Compound & Space group & Case & measured & Theory & Volume [Å³/atom] \\
\hline
MoTiSi$_{4}$ & Amm2 & -1.2% biaxial strain in the (100) plane & - & SevenNet-l3i5 (machine-learned potential) & 14 \\
RbAgO & I4/mmm & - & volume 23.74 Å³/atom (diffraction) & PET-OMat-S (machine-learned potential) & 26 \\
GeSi2N4 & Cc & -2% biaxial strain in the (001) plane & - & PET-OMAD-S (machine-learned potential) & 10 \\
PbSi$_{3}$C$_{3}$Sn & Cm & - & - & PET-OMat-S (machine-learned potential) & 16 \\
wurtzite MgSe & P63mc & - & - & vdW-DF-cx & 27 \\
orthorhombic NiGe & Pnma & +1% uniaxial strain along [010] & unstrained NiGe (Pnma): volume 13.40 Å³/atom (diffraction) & PBE & 14 \\
AgNaO & I4/mmm & - & volume 17.43 Å³/atom (diffraction) & r2SCAN & 17 \\
TaW3S7Se & P3m1 & - & - & rev-vdW-DF2 & 19 \\
CuSb4 & Ccce & - & - & MACE-MPA-0 (machine-learned potential) & 26 \\
Ca3Ag3AsP2 & P-62c & - & - & r2SCAN & 20 \\
Co$_{5}$CuO$_{6}$ & P3m1 & at 8 GPa & - & MACE-MPA-0 (machine-learned potential) & 12 \\
alpha-cristobalite SiO$_{2}$ & P4$_{3}$2$_{1}$2 & - & volume 14.36 Å³/atom (301 K, diffraction) & PET-MAD-S 1.6 (machine-learned potential) & 14 \\